DFT results

| Formula | Space group | System | Functional | Remark | Result | expt. |
|---|---|---|---|---|---|---|
| scheelite-type SrMoO4 | - | +1.5% equibiaxial strain in (001), other strain components zero | HSE06+BSE | - | E_b (lowest direct exciton) 1.819 eV; first bright exciton energy E_X 3.796 eV; index of refraction n at a wavelength of 589 nm accounting for electron-hole attraction 2.005 | unstrained SrMoO4 (scheelite, I41/a): refractive index = 1.94 (single crystal) |
| LiLa2RuO6 | P21/c | - | DFT (PBEsol) | not the ground state | volume 12.0 Å³ per atom | volume = 12.20 Å³/atom (diffraction) |
| TlZnF3 | Pm-3m | - | AM05 | - | theoretical E_g 3.93 eV | - |
| GaAsO4 | Cmmm | fixed AlAsO4 cell | hybrid DFT (HSE06) | - | theoretical E_g 3.58 eV | - |
| LaY3In4O12 | Pm | - | SevenNet-0 (machine-learned potential) | - | volume 13.7 Å³ per atom | - |
| 3R-YCuO2 | - | biaxial ε_∥ = +1.6%, (0001) plane | DFT (PBEsol) | - | lattice parameter a 3.568 Å; c-axis lattice parameter 16.76 Å; ρ_calc 4.974 g cm⁻³; avg. NN distance r_NN 1.924 Å; minimum distance from Cu to its nearest neighbors 1.804 Å; maximum distance from Cu to its first-shell neighbors 1.804 Å | unstrained YCuO2 (delafossite, R-3m): a = 3.533, c = 17.136 Å |
| HfVS2Se2 | C2/m | - | MS-B86bl | - | D(E) averaged from about 0.2 eV below to about 0.2 eV above E_F 0.311 states/eV per atom; degree of spin polarisation around E_F 71.89 %; maximum site-projected spin moment 1.363 Bohr magnetons | - |
| LiHfPtTl | F-43m | - | TASK | - | orientationally averaged effective hole mass (harmonic average) 0.416 m_0 | - |
| H5NCl2 | Imm2 | - | r2SCAN+D3(BJ) | - | volume 13.6 Å³ per atom | - |
| Ac4N2SeO2 | C2/m | - | MACE-MPA-0 (machine-learned potential) | - | formation energy per atom -2.10 eV atom⁻¹ | - |
| Rb4MgP2 | R-3m | - | revTPSS | - | theoretical E_g 0.58 eV | - |
| KRbAg2O4 | Amm2 | at 10 GPa | DFT (r2SCAN) | - | lowest zone-center optical phonon frequency (negative if imaginary) -76.37 cm⁻¹; ε_∞ (isotropic average) 4.830; long-wavelength refractive index n_∞ averaged over polarisation directions 2.198 | - |
| In2GeF4 | I4/mmm | - | rVV10 | - | CBM effective mass 0.31 m_0 | - |
| AsSBr | P2_1/m | - | rVV10 | - | incompressibility 24 GPa | - |
| ScMnAsO | P4/nmm | +1% equibiaxial strain in (001), other strain components zero | CHGNet 0.3.0 (machine-learned potential) | - | strain-induced change in total energy 1.722 meV/atom; avg. in-plane stress (+ = tension) 1.598 GPa | - |
| Nb4AsP3 | Pmm2 | biaxial ε_∥ = -3%, (001) plane | DFT (PBEsol) | - | theoretical E_g 0.00 eV | - |